Ni4GeSi3 [R3]
functional: PET-OMat-S (machine-learned potential)
elastic modulus C44: 25.25 GPa

ZrGeO4 [Cmmm]
functional: PBE
theoretical minimum direct energy gap: 1.298 eV

AlB2-type YB2
functional: PBE
cell volume per atom: 12.1 Å3/atom
observed: volume = 12.12 Å³/atom (diffraction)

La2TlAlO6 [P4/mmm]
functional: PBE
mass density: 7.394 g/cm3
average nearest-neighbor distance: 2.115 Å
a-axis lattice constant: 4.093 Å
unit cell dimension c: 8.114 Å
average Tl-site bond length (6 nearest neighbors): 2.120 Å